r²SCAN+SOC predicts that HfMo6P4 [P-6m2] (at 6 GPa) has a calculated VBM–CBM gap of 0.00 eV.

WC predicts that Se3Sn4Te [Cmmm, orthorhombic] ((010) plane strained biaxially by +2.4%) has a calculated VBM–CBM gap of 0.00 eV.

HSE06 gives magnesium metasilicate post-perovskite [Cmcm, orthorhombic] (+1.2% strain applied along the [100] axis) a calculated VBM–CBM gap of 6.92 eV. In the lab, unstrained MgSiO3 (enstatite, Pbca) shows a band gap of 8.8 eV (300 K, normal-incidence specular reflectance).

LAK predicts that Al2Cr6O [P-3m1, trigonal] has a calculated VBM–CBM gap of 0.00 eV.

rev-vdW-DF2 gives N [P63/mmc] (-1% biaxial strain in the (0001) plane) a calculated VBM–CBM gap of 6.87 eV. Measurements on N2 (Pa-3) find an optical gap of 8.5 eV (film, 6 K, VUV absorption).

r2SCAN predicts that CoFeTiV [F-43m, cubic] (+1.6% equibiaxial strain in (001), other strain components zero) (remark: doubtful) has a calculated VBM–CBM gap of 0.00 eV.

HSEsol gives an atomically thin sheet of InSiTe3 (in-plane strain: +1.5%, biaxial) a calculated VBM–CBM gap of 1.40 eV.

HSE06 predicts that TaSe2 [P21/c] (remark: doubtful) has a calculated VBM–CBM gap of 0.37 eV. In the lab, TaSe2 (P63/mmc) shows a band gap of 0 eV (a metal, no gap).